DFT results

We ran r2SCAN on Sr3Ga2As4 [C2/c] (+1.6% biaxial strain in the (100) plane, other dimensions held) and found that its calculated band gap E_g is 1.1 eV.

We ran HSE06 on Cr2MoVN4 [P3m1] (P3m1 order with 4% unlike pairs) and found that its calculated band gap E_g is 0.0 eV.

We ran HSE06 on Ru6PtPd [Fm-3m, cubic] (cell parameters taken from Fe6PtPd) and found that its calculated band gap E_g is 0.0 eV.

We ran B3LYP on As2Se3 [C2/m, monoclinic] and found that its calculated band gap E_g is 1.5 eV. As measured, As2Se3 (P21/c) has a band gap of 1.99 eV (single crystal, 10 K, electroabsorption).

We ran HSE06+D3(BJ) on In2Ga4SeS5 [Cm, monoclinic] ([010]–[100] shear strain: +5.4%) and found that its calculated band gap E_g is 2.0 eV.

When Hf2OsPdP2 [P-4m2] is calculated with LDA (remark: doubtful: the gap is so narrow that the bands may be crossed or inverted), the calculated band gap E_g is 0.1 eV.

When Mg4Nb2O9 [P-3c1, trigonal] is calculated with HLE17, the calculated band gap E_g is 3.9 eV.

When In2GeS4 [I-4m2, tetragonal] (P = 8 GPa) is calculated with LAK, the calculated band gap E_g is 0.0 eV.

We ran HSE06 on NaAgZnSnS4 [I-4] (+1% biaxial strain in the (100) plane) and found that its calculated band gap E_g is 2.1 eV.

We ran HSE06 on C40 CrSi2 [P6_222, hexagonal] (+1% [0001] uniaxial strain, lateral dimensions fixed) and found that its calculated band gap E_g is 1.2 eV. Experiment gives unstrained CrSi2 (P6222) a band gap of 0.34 eV (300 K, bulk sample).

When Nb2CoAl3 [Cmmm, orthorhombic] is calculated with PBEsol+SOC, the calculated band gap E_g is 0.0 eV.

When BaYLiSe3 [P2_1/m, monoclinic] is calculated with evGW0@r²SCAN, the calculated band gap E_g is 2.7 eV.

We ran PBEsol on PbSrTi2O6 [P4/mmm] (at 6 GPa) and found that its calculated band gap E_g is 2.0 eV. Measurements on Pb0.5Sr0.5TiO3 (alloy) find an optical gap of 3.55 eV (film).

When Mg2RuCu [P4/mmm, tetragonal] ((110)-plane biaxial strain: +1%) is calculated with r2SCAN, the calculated band gap E_g is 0.0 eV.

When CH2ClI [Pna2_1, orthorhombic] ((001)-plane biaxial strain: -1%) is calculated with LDA, the calculated band gap E_g is 3.4 eV.

When BaPtS3 [P6_3/mmc, hexagonal] is calculated with HSE06, the calculated band gap E_g is 1.6 eV.